First-principles data

orthorhombic Th2Se5 (space group Pbcn), based on the r2SCAN crystal structure by r2SCANh => computed least direct gap 1.46 eV
ferroelectric SrBi2Nb2O9 by HSE06 => computed least direct gap 3.77 eV [observed: band gap 3.43 eV (powder, UV-visible absorption edge)]
monoclinic TiS3 (space group P21/m) by B3LYP (remark: it relaxed far from the starting structure) => computed least direct gap 1.56 eV [observed: band gap 1.3 eV]
orthorhombic LiGaO2 (space group Pna21) by GGA-PBE => computed least direct gap 3.19 eV [observed: band gap 5.6 eV (orthorhombic)]
zircon-type YCrO4 by B3LYP => computed least direct gap 2.49 eV
CaTi2O4-type MgCr2O4 by HSE06+D3 => computed least direct gap 4.24 eV [observed: MgCr2O4 (Fd-3m): band gap 2.98 eV (nanostructure)]
orthorhombic La4FeSb2S10 (space group Pbcm), based on the r2SCAN crystal structure by HISS => computed least direct gap 2.80 eV
tetragonal BaCuSF (space group P4/nmm), based on the r2SCAN crystal structure by PBEsol-1/2 => computed least direct gap 2.78 eV [observed: band gap 3.2 eV (298 K, bulk sample, undoped)]
orpiment (As2S3), structure relaxed with r2SCAN+rVV10 by G₀W₀@r2SCAN, plus r2SCAN's shift by spin-orbit coupling => computed least direct gap 3.21 eV [observed: As2S3 (phase not stated): smallest direct gap 2.9 eV (single crystal, optical absorption and reflectivity)]
demicheleite-(I) (BiSI) (space group Pnma), on the r2SCAN+rVV10 structure by GLLB-SC => computed least direct gap 3.17 eV [observed: smallest direct gap 1.63 eV (room-temperature photoluminescence peak)]
α-CsCl, structure relaxed with r2SCAN+rVV10 by G₀W₀@PBE => computed least direct gap 8.03 eV [observed: band gap 8.3 eV (CsCl type, mostly low-temperature values)]
triclinic TlInP2Se6 (space group P-1), structure relaxed with r2SCAN+rVV10 by TASK => computed least direct gap 2.35 eV
MnSiO3 clinopyroxene by vdW-DF2 => computed least direct gap 1.89 eV
CsCl-type TlI by vdW-DF-cx => computed least direct gap 1.89 eV [observed: TlI (Cmcm): band gap 2.8 eV]
zinc-blende BP (space group F-43m), based on the r2SCAN crystal structure by QSGW => computed least direct gap 4.81 eV [observed: BP (F-43m): smallest direct gap 4.25 eV (film, photo- and electroreflectance)]
monoclinic KCu3S2 (space group C2/m) by HSE06+D3 => computed least direct gap 1.73 eV [observed: band gap 1.46 eV (powder, UV-vis absorption)]